Calculated properties

EAM (force field) gives Ag4Cu in P4/mmm a volume of 16.0 Å³ per atom.
r2SCAN meta-GGA gives Hf2TiN2 in C2/m a volume of 13.0 Å³ per atom.
MACE-MPA-0 (machine-learned potential) gives Cr2O3 in Immm (remark: not the ground state) a volume of 10.8 Å³ per atom. Measurements on Cr2O3 (R-3c) find a volume of 9.64 Å³/atom (diffraction).
r²SCAN+rVV10 predicts that Ba2V2O7 in C2/m has a volume of 17.9 Å³ per atom.